DFT (PBE) predicts that spinel Y2MgSe4 has a V/N of 28 Å^3/atom. SCAN predicts that Li4Zn4AsP3 (P-43m) has a V/N of 16 Å^3/atom. DFT (PBEsol) gives Bi2MnFeO6 (R3) a V/N of 12 Å^3/atom. DFT (r2SCAN) gives InGa2AlSb2As2 (Cm) a V/N of 27 Å^3/atom. In the lab, Na (Im-3m) shows a volume of 37.98 Å³/atom (78 K, diffraction). DFT (PBEsol) gives Na (Fm-3m) a V/N of 36 Å^3/atom. In the lab, MgTe2 (Pa-3) shows a volume of 28.89 Å³/atom (diffraction). DFT (r2SCAN) predicts that pyrite-type MgTe2 (Pa-3) has a V/N of 30 Å^3/atom. DFT (LDA) predicts that WMoSi4 (C2/m) has a V/N of 13 Å^3/atom. DFT (PBEsol) gives ordered ZnS0.4Te0.6 (R3m) a V/N of 24 Å^3/atom. WC gives KGeI3 (R3m) a V/N of 40 Å^3/atom. When NaTaO3 (Pnma) is measured, the volume is 11.74 Å³/atom (diffraction). DFT (PBEsol) gives NaTaO3 (R-3c) a V/N of 12 Å^3/atom. Measurements on In2O3 (R-3c) find a volume of 12.61 Å³/atom (diffraction). SevenNet-0 (machine-learned potential) gives corundum-type In2O3 a V/N of 13 Å^3/atom. Experimentally, ZrCl4 (P2/c) has a volume of 27.82 Å³/atom (diffraction). SevenNet-0+D3(BJ) (machine-learned potential) gives ZrCl4 (P2/c) a V/N of 27 Å^3/atom. DFT (r2SCAN) predicts that ScInO3 (R3c) has a V/N of 12 Å^3/atom. DFT (PBE) gives KRb3Cd4Cl12 (Im-3m) a V/N of 29 Å^3/atom. SCAN predicts that Si2Ge3C3 (R3m) has a V/N of 14 Å^3/atom. DFT (r2SCAN) gives TaWC2 (P4/mmm) a V/N of 11 Å^3/atom. PET-OMat-S (machine-learned potential) predicts that HfTi5N6 (C2/m) has a V/N of 10 Å^3/atom. PET-OMat-S (machine-learned potential) predicts that Fe7Pd (Im-3m) has a V/N of 12 Å^3/atom. DFT (r2SCAN) predicts that PtPdTe4 (P21/c) has a V/N of 25 Å^3/atom. Stillinger-Weber (force field) predicts that ordered CdS0.75Se0.25 (P3m1) has a V/N of 26 Å^3/atom. r2SCAN+rVV10 gives GaAlO3 (Cm) a V/N of 10 Å^3/atom. DFT (PBE) predicts that CaPbZrHfO6 (R3m) has a V/N of 15 Å^3/atom. DFT (PBEsol) gives CuNi3 (Pm-3m) a V/N of 11 Å^3/atom. DFT (LDA) predicts that Ta3NbN4Br4 (P3m1) has a V/N of 16 Å^3/atom. DFT (PBE) gives Cd3Ag3In2 (Fmmm) a V/N of 21 Å^3/atom. DFT (PBEsol) gives Sc3In2AlN6 (P2/m) a V/N of 11 Å^3/atom. When In2Te5 (C2/c) is measured, the volume is 35.19 Å³/atom (diffraction). PBE+D3(BJ) predicts that In2Te5 (I4/m) has a V/N of 34 Å^3/atom. In experiments on WSi2 (I4/mmm), the volume is 13.48 Å³/atom (diffraction). DFT (r2SCAN) predicts that β-WSi2 has a V/N of 13 Å^3/atom. DFT (PBEsol) gives ordered Ga0.4Al0.6 (Immm) a V/N of 17 Å^3/atom. DFT (PBE) predicts that Ni2PSbS2 (P21) has a V/N of 16 Å^3/atom. DFT (r2SCAN) predicts that ordered Zn0.5Cd0.5S (Cm) has a V/N of 22 Å^3/atom. MACE-MPA-0 (machine-learned potential) gives PtNi4 (C2/m) a V/N of 12 Å^3/atom.